CdZn3Se3Te [#156], [11-20] axis strained uniaxially by +1.5% | PBEsol | volume 25 Å³ per atom
potassium selenide [#62] | MS-B86bl | volume 37 Å³ per atom [measured: K2Se (Fm-3m): volume = 37.69 Å³/atom (diffraction)]
Cu2HgGeS2Te2 [Fmm2], -0.8% biaxial strain in the (010) plane | r²SCAN | volume 24 Å³ per atom
FrLuS2 [#194] | PET-MAD-S 1.6 (machine-learned potential) | volume 29 Å³ per atom